Q: What does HSE06 give for RbErMgCl6 [P312] (remark: 4f levels left out)?
A: The theoretical minimum direct band gap is 6.89 eV and the theoretical energy gap including spin-orbit interaction is 6.79 eV.

Task: estimate the HSE06 result for Sr2La3Nb3O14 [C2].
Answer: theoretical minimum direct band gap 4.29 eV

Q: What does HSE06 give for Tl2Si2O5 [R32]?
A: The theoretical minimum direct band gap is 4.27 eV.

Q: What does HSE06 give for MgBe4S5 [I-4]?
A: The theoretical minimum direct band gap is 4.64 eV.

Task: estimate the HSE06 result for YNb3O6 [P6322].
Answer: theoretical minimum direct band gap 2.20 eV

Task: estimate the r²SCAN result for BaHo2PtO5 [Pnma] (remark: 4f levels left out).
Answer: theoretical minimum direct band gap 2.82 eV

Task: estimate the r²SCAN result for Ni2FeS3 [P-62m].
Answer: theoretical minimum direct band gap 0.82 eV

Task: estimate the r²SCAN+rVV10 result for Dy4MgAl2ZrO12 [P-1] (remark: 4f levels left out).
Answer: theoretical minimum direct band gap 5.12 eV

Task: estimate the r²SCANh result for Ca3MgS4 [P4/mmm].
Answer: theoretical minimum direct band gap 3.42 eV, crystallographic density Dx 2.59 g/cm³ and E_compound − E_competing phases 44 meV/atom

Task: estimate the HSE06 result for GaGe2Si4As [I-42m].
Answer: theoretical minimum direct band gap 1.18 eV

Q: What does HSE06 give for HgCdTe2 [P-4m2]?
A: The theoretical minimum direct band gap is 0.72 eV and the theoretical energy gap including spin-orbit interaction is 0.42 eV.

Task: estimate the HSE06 result for BaIn2O4 [P21/c].
Answer: theoretical minimum direct band gap 2.74 eV and theoretical energy gap including spin-orbit interaction 2.74 eV
Measurements on BaIn2O4 (P21/c) find a band gap of 2.8 eV (monoclinic, powder, diffuse reflectance).

Task: estimate the r²SCAN+rVV10 result for RaAs2O6 [C2].
Answer: theoretical minimum direct band gap 3.37 eV

Task: estimate the HSE06+D3 result for Li2Mg2S3 [P63/mmc].
Answer: theoretical minimum direct band gap 5.14 eV, crystallographic density Dx 2.43 g/cm³ and E_compound − E_competing phases 29 meV/atom

Task: estimate the HSE06 result for NaAlO2 (sodium aluminate) [Pbca].
Answer: theoretical minimum direct band gap 5.76 eV

Q: What does HSE06 give for RuS2 (ruthenium disulfide) [Pnnm]?
A: The theoretical minimum direct band gap is 2.31 eV.
When RuS2 (Pa-3) is measured, the smallest direct gap is 1.85 eV.